Calculated properties

| Crystal | Space group | Case | Method | Remark | V/N [A^3/atom] | measured |
|---|---|---|---|---|---|---|
| Ba<sub>2</sub>SnTiO<sub>6</sub> | Amm2 | - | rigid-ion Morse (force field) | doubtful | 13.4 | - |
| HgFe<sub>2</sub>S<sub>4</sub> | Fd-3m | - | DFT-PBEsol | - | 16.8 | - |
| InAlO3 | R3c | - | MACE-MPA-0 (machine-learned potential) | - | 10.6 | - |
| CuTe<sub>2</sub>Cl | P2<sub>1</sub>/c | - | PET-OMAD-S+D3(BJ) (machine-learned potential) | doubtful: it relaxed to a cell whose proportions differ from the given one's by over 8% | 23.4 | volume 27.39 Å³/atom (diffraction) |
| Al2PSb | P3m1 | -1% uniaxial strain along [11-20] | DFT-r2SCAN | - | 24.6 | - |
| wurtzite HgTe | P63mc | started as wurtzite | MACE-MPA-0 (machine-learned potential) | - | 37.1 | HgTe (F-43m): volume 33.70 Å³/atom (diffraction) |
| In<sub>3</sub>Ga<sub>3</sub>As<sub>5</sub>Sb | Cm | +0.75% uniaxial strain parallel to [010] | DFT (LDA) | - | 25.8 | - |
| Pd<sub>8</sub>GeSi<sub>3</sub> | Imm2 | at a pressure of 4 GPa | DFT-PBEsol | - | 13.9 | - |
| GeSe | P6<sub>3</sub>mc | at a pressure of 2 GPa | DFT (LDA) | - | 26.5 | GeSe (Pnma) at ambient pressure: volume 22.91 Å³/atom (diffraction) |
| wurtzite LiCl | - | - | optB86b-vdW | - | 20.4 | LiCl (Fm-3m): volume 17.00 Å³/atom (diffraction) |
| Ti<sub>2</sub>Nb<sub>2</sub>VN<sub>5</sub> | R3m | under biaxial strain of +0.5% in the (0001) plane | DFT (LDA) | - | 9.5 | - |
| Cd<sub>3</sub>F<sub>2</sub>Br<sub>2</sub>Cl<sub>2</sub> | Fmmm | +0.5% uniaxial strain parallel to [001] | DFT (LDA) | - | 26.8 | - |
| Ge<sub>4</sub>Si<sub>3</sub> | R3m | under biaxial strain of -1.2% in the (0001) plane | DFT-PBEsol | - | 21.1 | - |
| W<sub>4</sub>SSe<sub>7</sub> | Pm | under biaxial strain of -0.5% in the (001) plane | PBE+D3(BJ) | - | 19.4 | - |
| In<sub>3</sub>Al<sub>2</sub>As<sub>5</sub> | I-4m2 | - | DFT-PBEsol | - | 26.0 | - |
| SnPtS2Se2 | Pm | -2.4% uniaxial strain along [010] | MACE-MPA-0+D3(BJ) (machine-learned potential) | - | 21.7 | - |